First-principles data

InY2AlN4 in P3m1, P3m1 chemical order, 10% hetero-pairs by MACE-MPA-0 (machine-learned potential) -> average volume per atom 15.9 Å^3/atom
ZrSi5C5Sn in P3 by PET-OMat-S (machine-learned potential) -> bulk modulus K 156 GPa
Sn2CdS3 in P-3m1 by LDA+SOC -> computed minimum direct energy gap 0.180 eV
Ti4V4CN7 in Amm2 by r2SCAN+rVV10 (remark: doubtful: it includes the strain energy of another functional's geometry) -> formation energy per atom -1.56 eV per atom
Sr3ZrTi2O9 in P4/mmm by SevenNet-0 (machine-learned potential) -> formation energy per atom -3.17 eV per atom
Al2SbAs in P-4m2 by DFT-PBEsol -> mass per unit volume 4.000 g/cm³, ⟨dNN⟩ 2.535 Å, a 4.190 Å, c 5.926 Å, mean distance between the aluminum site and the 4 closest atoms 2.568 Å
AlB7N8 in P-6m2 by GFN1-xTB (tight binding) -> average volume per atom 10.3 Å^3/atom
YSc3InN5 in Cm, +1.2% axial strain in the [010] direction by PET-OMat-S+D3(BJ) (machine-learned potential) -> total energy per atom referenced to zero strain 1.719 meV atom⁻¹, σ (uniaxial, tension positive) 3.766 GPa
TiNb3Al2C2 in P-3m1, under biaxial strain of -1% in the (0001) plane by PET-OMAD-S (machine-learned potential) -> total energy per atom referenced to zero strain 2.770 meV atom⁻¹, mean in-plane normal stress in the tension-positive convention -3.193 GPa
karrooite (MgTi2O5) in Cmcm by DFT-PBE (remark: doubtful: it includes the strain energy of another functional's geometry) -> formation energy per atom -2.98 eV per atom; vs lab value: formation enthalpy = -2509 kJ/mol (298 K, NIST-JANAF thermochemical tables)
HfTi3Si4 in P21/m by LAK -> DOS near EF (about ±0.4 eV) 0.335 states/eV per atom
plattnerite (lead dioxide), +1.6% axial strain in the [110] direction by DFT-PBE -> a 5.136 Å, c 3.416 Å, mass per unit volume 8.816 g/cm³, ⟨dNN⟩ 2.204 Å, shortest Pb–X distance (X in the first shell) 2.199 Å, distance from Pb to its farthest first-shell neighbor 2.251 Å; vs lab value: unstrained PbO2 (plattnerite, P42/mnm): density = 9.375 g/cm³ (given as specific gravity); unstrained PbO2 (rutile, P42/mnm): a = 4.946, c = 3.379 Å
Cs2CdSeSO6 in R3m by LAK -> CBM effective mass 0.66 m_0
Ga5AlN6 in R3 by HSE06@PBE -> computed band gap 3.60 eV
AlTaO4 in Pbcn, +1.6% biaxial strain in the (010) plane by DFT-PBEsol -> softest optical mode frequency at q = 0 (negative if unstable) 78.95 cm⁻¹
lutetium niobate in Pmc21 by MACE-MPA-0 (machine-learned potential) -> formation energy per atom -3.19 eV per atom
Y3InP4 in Pm-3m by WC -> computed band gap 0.00 eV
ScAlN2 in C2/m, under biaxial strain of -1.6% in the (010) plane by DFT-PBE -> computed band gap 0.68 eV
Ti2MoWCN in Imm2, under biaxial strain of +0.5% in the (001) plane by SevenNet-l3i5 (machine-learned potential) -> average volume per atom 12.6 Å^3/atom
RbBr in Pm-3m, +6.75% shear strain between [001] and [110] by DFT-PBEsol -> static εr 8.2; vs lab value: unstrained RbBr (Fm-3m): static permittivity = 4.86 (298 K)
ZrPt2Se6 in P-3m1 by GFN1-xTB (tight binding) (remark: doubtful: it relaxed to a cell whose proportions differ from the given one's by over 8%) -> DOS near EF (about ±0.2 eV) 0.816 states/eV per atom
NiAgCu2In2 in P-6m2, under an applied pressure of 4.5 GPa by DFT-PBE -> average volume per atom 15.6 Å^3/atom
In2CrO6 in P-31m, +1.5% axial strain in the [0001] direction by DFT-PBEsol -> average volume per atom 11.2 Å^3/atom
bismuth manganite in R3 by DFT-PBEsol (remark: not the ground state) -> formation energy per atom -1.46 eV per atom